{"formula": "TaMo5", "sg": "P2/m", "xc": "PW91", "density of states within about 0.2 eV of the Fermi level [states/eV per atom]": 0.524}
{"formula": "TaAsO5", "sg": "Pnma", "case": "+3.6% shear strain between [100] and [001]", "xc": "GGA-PBE", "energy relative to the unstrained cell [meV/atom]": 2.528, "shear stress [GPa]": 1.509}
{"formula": "ordered ZnS0.25Se0.5Te0.25", "sg": "P3m1", "xc": "GGA-PBE", "volume [Å³ per atom]": 24}
{"formula": "L12 FePt3", "xc": "WC", "remark": "not the ground state", "volume [Å³ per atom]": 14, "measured": "volume = 14.42 Å³/atom (diffraction)"}
{"formula": "HfSi2", "sg": "Fddd", "xc": "PET-MAD-S 1.6 (machine-learned potential)", "remark": "without LO-TO splitting", "top optical phonon [cm⁻¹]": 349}
{"formula": "rock-salt VO", "sg": "Fm-3m", "case": "on the lattice of VN", "xc": "HSE", "net moment [μB per atom]": 1.5}
{"formula": "AlEu10Ru6Zn3", "sg": "R3", "xc": "PBE+U", "energy of formation [eV per atom]": 0.1}
{"formula": "HfSi4V", "sg": "Amm2", "case": "under 20 GPa", "xc": "r²SCAN", "density of states within about 0.2 eV of the Fermi level [states/eV per atom]": 0.462}
{"formula": "ordered Ga0.5Al0.5As0.5Sb0.5", "sg": "P3m1", "case": "under uniaxial strain of -0.5% in the [1-100] direction", "xc": "GGA-PBE", "lattice constant a [Å]": 4.215, "lattice constant c [Å]": 20.74, "density [g/cm³]": 4.562, "mean distance to the nearest neighbour [Å]": 2.554, "shortest distance from Al to its first shell of neighbours [Å]": 2.491, "longest distance from Al to its first shell of neighbours [Å]": 2.690}
{"formula": "BrISn", "case": "isolated sheet", "xc": "GGA-PBEsol", "remark": "without LO-TO splitting", "top optical phonon [cm⁻¹]": 158}
{"formula": "Ga4PAs3", "sg": "R3m", "xc": "GGA-PBEsol", "mean electron mass [electron masses]": 0.05, "measured": "GaP0.25As0.75 (alloy, F-43m): electron mass = 0.15 m_e (5.7e+18 carriers per cm³, 300 K, n-type, reflectivity and Faraday rotation)"}
{"formula": "Ni2AgCuPd2", "sg": "Amm2", "xc": "GGA-PBEsol", "density [g/cm³]": 9.190, "mean distance to the nearest neighbour [Å]": 2.427, "lattice constant a [Å]": 3.980, "lattice constant b [Å]": 5.288, "lattice constant c [Å]": 8.613, "mean distance from the Pd site to its first shell of neighbours [Å]": 2.587}
{"formula": "O3SrTi", "sg": "Amm2", "case": "under 4.5 GPa", "xc": "PET-MAD-S 1.6+D3(BJ) (machine-learned potential)", "volume [Å³ per atom]": 12, "measured": "O3SrTi (Pm-3m) at ambient pressure: volume = 11.91 Å³/atom (diffraction)"}
{"formula": "CO4Si", "sg": "I4_1md", "case": "under uniaxial strain of +2.4% in the [110] direction", "xc": "HSE06@PBE", "calculated smallest direct gap [eV]": 7.000}
{"formula": "cotunnite-type CaH2", "sg": "Pnma", "xc": "HSE06@PBE", "calculated band gap [eV]": 4.2}
{"formula": "Cd5F5LiO3", "sg": "R3m", "xc": "PBE+D3(BJ)", "remark": "doubtful", "hole mass (harmonic mean over directions) [m_e]": 1.784}
{"formula": "Cl2Mg4NP", "sg": "I-4m2", "xc": "r2SCAN+D3(BJ)", "hole mass (harmonic mean over directions) [m_e]": 0.896}
{"formula": "Sr2MnFeO6", "sg": "P4/mmm", "xc": "LDA", "remark": "doubtful: it includes the strain energy of another functional's geometry", "energy of formation [eV per atom]": -2.4}
{"formula": "LaTiSc2O6", "sg": "R32", "xc": "GGA-PBEsol", "density [g/cm³]": 5.019, "mean distance to the nearest neighbour [Å]": 2.023, "lattice constant a [Å]": 5.549, "lattice constant c [Å]": 13.87, "mean distance from the Ti site to its 3 nearest neighbours [Å]": 1.948}
{"formula": "Hg3S2Se", "sg": "P3m1", "case": "under 3 GPa", "xc": "GGA-PBEsol", "bulk modulus [GPa]": 71}
{"formula": "CSn", "sg": "P6_3mc", "xc": "PET-OMat-S (machine-learned potential)", "remark": "without LO-TO splitting", "top optical phonon [cm⁻¹]": 639}
{"formula": "HfSSe", "sg": "P3m1", "case": "-4.5% strain along the [0001] axis, no transverse cell relaxation", "xc": "MACE-MPA-0+D3(BJ) (machine-learned potential)", "energy relative to the unstrained cell [meV/atom]": 8.536, "uniaxial stress, positive in tension [GPa]": -2.989}
{"formula": "BaCdCr4O8", "sg": "Imm2", "xc": "r²SCAN", "calculated gap between filled and empty bands at the mesh's k-points, which can be wider than the band gap (0 if under 0.1 eV) [eV]": 0.12}
{"formula": "K2NiGaAs2", "sg": "Cmce", "xc": "GGA-PBE", "energy of formation [eV per atom]": -0.3}
{"formula": "Hf3TiN4", "sg": "Cmmm", "xc": "GGA-PBE", "density of states within about 0.2 eV of the Fermi level [states/eV per atom]": 0.372}
{"formula": "O1-NiO2", "sg": "P-3m1", "case": "+1.5% biaxial strain in the (0001) plane", "xc": "PBE+D3(BJ)", "remark": "doubtful", "static permittivity": 17}
{"formula": "BiCoMn2O6", "sg": "Cmc2_1", "xc": "r²SCAN", "largest spin moment on one atom [μB]": 3.660}
{"formula": "CuGe2O6Zn", "sg": "R3", "xc": "PBE+U", "remark": "doubtful", "net moment [μB per atom]": 0.1}
{"formula": "SnPb", "sg": "Fm-3m", "xc": "GGA-PBE", "volume [Å³ per atom]": 32}
{"formula": "orthorhombic GeNi", "xc": "GGA-PBEsol", "longest distance from Ge to its first shell of neighbours [Å]": 2.488}
{"formula": "Al3As2BP2", "sg": "P3m1", "xc": "HSE", "calculated band gap [eV]": 1.4}
{"formula": "F6LiTa", "sg": "R-3", "case": "lattice fixed to that of LiPtF6", "xc": "GGA-PBE", "mean distance to the nearest neighbour [Å]": 1.934, "mean distance from the Ta site to its 6 nearest neighbours [Å]": 1.923}